TaNbO5 (Pm), N substituting for O (next to 2 Ta), 1 in 20 by DFT-LDA -> substitutional energy 5.49 eV
triclinic ordered In0.6Al0.4As0.8P0.2 (P1, #1) by DFT-LDA -> electron effective mass m* 0.04 mₑ
SrFe2As2 (I4/mmm), (101) surface, 11.1 Å film by r2SCAN meta-GGA (remark: doubtful) -> density of states N(E) averaged over approximately EF ± 0.2 eV 0.858 states/eV per atom
indium antimonide (InSb), (110) slab, film thickness 6.9 Å by PET-OMAD-S (machine-learned potential) -> surface formation energy 0.43 J m-2
tetragonal cadmium sulfide (CdS) (I-4m2, #119), with -0.5% equibiaxial strain applied parallel to (001) by revTPSS -> calculated width of the largest electronic gap close to EF 1.170 eV, calculated ε(lowest unoccupied) − ε(highest occupied) 1.170 eV; vs experimental value: unstrained CdS (hexagonal, P63mc): band gap = 2.42 eV
Pd2GeSi (Pmc21), (010) surface, 6.3 Å film by r2SCAN meta-GGA (remark: doubtful) -> density of states N(E) averaged over approximately EF ± 0.2 eV 0.427 states/eV per atom
InAl2Sb3 (P3m1), (11-20) surface, 6.7 Å film by GGA-PBE -> mean nearest-neighbour (NN) spacing 2.718 Å, height difference between the highest and lowest nuclei in the film 5.299 Å, shortest interatomic distance d_min 2.675 Å
monoclinic ordered GeS0.2Te0.8 (Cm, #8), (010) slab, film thickness 4.2 Å by HSE06@PBE -> IP 5.00 eV
calcite calcium carbonate (R-3c, #167), neutral missing O atom (v_O), relative to the pure elements, supercell of 40 atoms by MACE-MPA-0 (machine-learned potential) -> defect formation energy 5.40 eV
β-yttrium disilicate (C2/m, #12), (110) slab, film thickness 10.7 Å by GGA-PBEsol -> mean nearest-neighbour (NN) spacing 1.739 Å, height difference between the highest and lowest nuclei in the film 9.633 Å, shortest interatomic distance d_min 1.622 Å
trigonal ordered In0.5Ga0.5As0.5Sb0.5 (P3m1, #156), (11-20) slab, film thickness 6.6 Å by PBE+D4 (remark: doubtful: it includes the strain energy of another functional's geometry) -> surface formation energy 0.61 J m-2
tetragonal Mg2SO (P4/mmm, #123) by SevenNet-l3i5 (machine-learned potential) -> enthalpy of mixing ΔH_mix from the Fm-3m end members MgO and MgS 337.8 meV per atom
orthorhombic AlGa2N3 (Cmc2_1, #36) by PBE+D3 -> calculated band gap 2.58 eV; vs experimental value: AlGa2N3 (alloy, P63mc): band gap = 4.09 eV (film, photoluminescence peak)
tin diselenide (SnSe2), Zr dopant on a Sn site (Zr_Sn) in a sheet, 1 out of 12 by GGA-PBEsol -> IP 6.01 eV
hexagonal zinc telluride (P6_3mc, #186), (10-10) slab, film thickness 3.7 Å by GGA-PBEsol -> mean nearest-neighbour (NN) spacing 2.558 Å, height difference between the highest and lowest nuclei in the film 1.875 Å, shortest interatomic distance d_min 2.558 Å
CdHgZnSe3 (P3m1), (11-20) surface, 6.3 Å film by PW91 (remark: doubtful: it includes the strain energy of another functional's geometry) -> surface formation energy 0.22 J m-2